We ran DFT-PBE on Hg2ZnTe3 in C2 (+1% uniaxial strain along [100]) and found that its theoretical Eg (direct) is 0.818 eV.

We ran DFT-HSE06 on ZrSnO4 in Cmmm (-3% biaxial strain in the (010) plane, other dimensions held) and found that its theoretical Eg (direct) is 4.387 eV.

We ran optB88-vdW on 2H-silicon carbide in P6_3mc (at 15 GPa) and found that its theoretical Eg (direct) is 4.164 eV. Experiment gives SiC (cubic, F-43m) at ambient pressure a smallest direct gap of 6.0 eV (300 K).

We ran GW (G0W0@LDA) on BN in F-43m and found that its theoretical Eg (direct) is 10.96 eV. As measured, BN (hexagonal (h-BN), P63/mmc) has a smallest direct gap of 6.45 eV (film, doped, 300 K, photocurrent excitation spectroscopy).

We ran GW (G0W0@PBE) on ordered SnS0.25Se0.75 in Pm and found that its theoretical Eg (direct) is 1.100 eV. Experimentally, SnS0.25Se0.75 (alloy, Pnma) has a band gap of 0.99 eV (77 K).

We ran r2SCAN+D3(BJ) on InB3N4 in Imm2 and found that its theoretical Eg (direct) is 0.769 eV.

When fluorite cadmium(II) fluoride in Fm-3m is calculated with GW (G0W0@PBE), the theoretical Eg (direct) is 6.364 eV. As measured, it has a smallest direct gap of 8.4 eV.

We ran DFT-r2SCAN on Mg2CdZnO4 in Pm (+1% biaxial strain in the (001) plane) and found that its theoretical Eg (direct) is 1.684 eV.

We ran DFT-PBEsol on Al2GaYN4 in Cm (on the lattice of InGaAl2N4) and found that its theoretical Eg (direct) is 2.947 eV.

We ran GLLB-SC on ordered Hg0.25Cd0.75S in Pm (at 4.5 GPa) and found that its theoretical Eg (direct) is 1.872 eV.

When ordered Ga0.5In0.5N in P3m1 is calculated with rSCAN, the theoretical Eg (direct) is 0.811 eV. When Ga0.5In0.5N (alloy, wurtzite, P63mc) is measured, the band gap is 1.75 eV (film, 295 K, optical absorption).

When titanium orthosilicate (TiSiO4) in Cmmm (-0.8% biaxial strain in the (001) plane) is calculated with DFT-HSE06, the theoretical Eg (direct) is 2.653 eV.

When LiO4I in I4_1/a is calculated with PBEsol+D3, the theoretical Eg (direct) is 1.014 eV.

When α-lanthanum metaborate (+2.4% biaxial strain in the (001) plane, other dimensions held) is calculated with DFT-PBEsol, the theoretical Eg (direct) is 4.689 eV.

We ran DFT-PBE on Zn3P2O8 in C2/c (+2.4% uniaxial strain along [010], other dimensions held) and found that its theoretical Eg (direct) is 3.360 eV.

We ran DFT-PBE on AuNaClI in Pmm2 (on the lattice of AgAuClI) and found that its theoretical Eg (direct) is 0.922 eV.

When AlGa2N3 in P3m1 (+1% biaxial strain in the (0001) plane) is calculated with DFT-PBE, the theoretical Eg (direct) is 2.134 eV. In experiments on AlGa2N3 (alloy, P63mc), the band gap is 4.09 eV (film, photoluminescence peak).

When calcium bromide chloride (CaBrCl) in P2/m (+1.2% biaxial strain in the (001) plane) is calculated with DFT-PBEsol, the theoretical Eg (direct) is 4.726 eV.

We ran B3PW91 on arsenic(III) iodide (AsI3) in R-3 (at 4 GPa) and found that its theoretical Eg (direct) is 2.948 eV.

When NbTaK2O6 in R3m (+4.5% biaxial strain in the (0001) plane) is calculated with DFT-HSE06, the theoretical Eg (direct) is 4.001 eV.

We ran HSE06@PBE on zinc aluminate spinel in Fd-3m and found that its theoretical Eg (direct) is 5.996 eV.

We ran rev-vdW-DF2 on ordered Ge0.75Si0.25 in R3m and found that its theoretical Eg (direct) is 0.154 eV.

We ran optB86b-vdW on Sc2CaHfO6 in R-3 (at 3 GPa) and found that its theoretical Eg (direct) is 4.552 eV.

When GaScY2N4 in P2/m is calculated with DFT-PBEsol, the theoretical Eg (direct) is 0.417 eV.